Calculated properties

V5Ga2C3 in #166; PET-OMat-S (machine-learned potential); bulk modulus K 173 GPa
InGa5P2Sb4 in #156; SG4; V/N 26.4 Å³ per atom
Fe5Co6Ga in #65, shear strain of +2.25% between the [001] and [010] directions; PET-OMat-S (machine-learned potential); strain energy 2.374 meV/atom; shear stress τ 2.917 GPa
ZnSn2Se3 in Immm; PET-OMat-S (machine-learned potential) (remark: without LO-TO splitting); highest-frequency Γ mode without LO–TO splitting 141 cm⁻¹
BaCaGeS4 in #11, -2% axial strain in the [100] direction; DFT-HSE06; theoretical minimum direct band gap 3.774 eV
MgTaAg6 in #123; PBEsol+SOC; density of states N(E) averaged over approximately EF ± 0.2 eV 0.665 states/eV per atom
Ti5Ru4Al in #123; MACE-MPA-0 (machine-learned potential); V/N 14.9 Å³ per atom
C8O4Se2 in #29, cell parameters taken from C8O4S2; revPBE0+SOC; theoretical bandgap 2.81 eV
BaCd2 in #74; DFT-HSE06; V/N 32.7 Å³ per atom
Ti6C5S in #12; DFT-r2SCAN; density of states N(E) averaged over approximately EF ± 0.4 eV 0.286 states/eV per atom
Ba3SrNb2O9 in #164, +2.4% axial strain in the [11-20] direction; r2SCAN+rVV10; V/N 15.8 Å³ per atom; vs measured: unstrained Ba3SrNb2O9 (P63/mmc): volume 16.33 Å³/atom (diffraction)
Zr4NiGa in #124; PET-OMat-S (machine-learned potential); heat of formation -0.38 eV per atom